First-principles data

| Formula | Symmetry | Case | Theory | Remark | Result | experimental value |
|---|---|---|---|---|---|---|
| PdTe2 | P-3m1 | -2% biaxial strain in the (0001) plane | r2SCAN | - | electronic DOS in a window of about ±0.2 eV centered on the Fermi energy 0.478 states/eV per atom | - |
| layered perovskite distrontium titanate | - | under 5 GPa | PBE | - | atomic volume 13.5 A^3/atom | Sr2TiO4 (I4/mmm) at ambient pressure: volume = 13.58 Å³/atom (diffraction) |
| rhombohedral ordered Mg₀.₄Cd₀.₆Se₀.₂Te₀.₈ | R3m | - | PBE | - | atomic volume 34.1 A^3/atom | - |
| tetragonal intermetallic Gd₅Cu₂Hg | I4/mcm | - | PBE+U | - | atomic volume 26.3 A^3/atom | - |
| SnSiGe2 | P3m1 | - | PBE | - | a-axis lattice constant 4.156 angstrom; c lattice constant 6.890 angstrom; mass per unit volume 4.705 g/cm3; average distance from each atom to its closest neighbor 2.499 angstrom | - |
| monoclinic ScAlO₃ (scandium orthoaluminate) | C2/m | biaxially strained by +0.8% in the (001) plane | rigid-ion Morse (force field) | - | atomic volume 11.0 A^3/atom | unstrained ScAlO3 (Pnma): volume = 9.30 Å³/atom (283 K, diffraction) |
| BaWO3 | Pm-3m | - | PET-OMAD-S (machine-learned potential) | - | atomic volume 13.1 A^3/atom | - |
| HfTi2VS8 | Pmmm | +2% biaxial strain in the (100) plane, other dimensions held | PBE | doubtful: the average over energy may be far from the value at the Fermi level itself, and can even change the other way | electronic DOS in a window of about ±0.4 eV centered on the Fermi energy 0.363 states/eV per atom; spin polarisation near the Fermi level 59.25 % | - |